Computed values

SCAN+rVV10 run on Mg2CdZnS4 in P3m1, P3m1 order with 10% unlike pairs (remark: doubtful: it includes the strain energy of another functional's geometry) finished: formation energy = -1.3 eV/atom
GGA-PBEsol run on FeRh2S4 in P-1 finished: lattice constant a = 3.429 Å, lattice constant b = 5.973 Å, lattice constant c = 5.998 Å, density = 6.320 g/cm³, mean distance to the nearest neighbour = 2.287 Å, shortest distance from S to its first shell of neighbours = 2.277 Å
HSE run on Be2Cd3S4Te in R3m finished: calculated smallest direct gap = 1.797 eV, hole mass (harmonic mean over directions) = 0.402 m_e
r2SCAN+D3(BJ) run on C2H6Cl2SSe in P21 finished: volume = 14 Å³/atom [expt.: volume 13.97 Å³/atom (100 K, diffraction)]
GW (G₀W₀@PBEsol) run on Sr4MgZnSb4 in Cm finished: calculated smallest direct gap = 1.261 eV
GGA-PBEsol run on Ti3Se4 in C2/m, +1.5% strain applied along the [001] axis finished: lattice constant a = 13.32 Å, lattice constant b = 3.466 Å, lattice constant c = 6.478 Å, density = 5.793 g/cm³, mean distance to the nearest neighbour = 2.540 Å, shortest distance from Ti to its first shell of neighbours = 2.516 Å
rVV10 run on Ti3Se2Te4 in P-6m2 finished: volume = 27 Å³/atom
mBEEF run on TiRuSi in Pnma, -2% uniaxial strain along [010] finished: calculated band gap = 0.0 eV
SCAN run on SrNiMnGe2 in I-4m2, with the lattice vectors of SrPdMnGe2 finished: density of states within about 0.2 eV of the Fermi level = 0.416 states/eV per atom, spin polarisation near the Fermi level = 35.87 %, largest spin moment on one atom = 3.466 μB
rev-vdW-DF2 run on Mo2W2S7Te in P3m1 finished: hole mass (harmonic mean over directions) = 1.248 m_e
SevenNet-0 (machine-learned potential) run on La3CuPbS7 in P63 finished: formation energy = -1.4 eV/atom
mBJ run on Sn2HfPbO6 in P4mm finished: electron effective mass = 0.39 m_e
r²SCAN run on ZrSnSSe3, atomically thin sheet finished: electron affinity = 6.1 eV
r2SCAN+rVV10 run on TiNbCo2Cu in Ama2 finished: density of states within about 0.4 eV of the Fermi level = 0.772 states/eV per atom
HSE run on LaRuGeSi in P21/m finished: formation energy = -1.0 eV/atom
optB88-vdW run on red lead in Pbam, +0.5% strain applied along the [100] axis finished: volume = 18 Å³/atom [expt.: unstrained Pb3O4 (P42/mbc): volume 18.20 Å³/atom (293 K, diffraction)]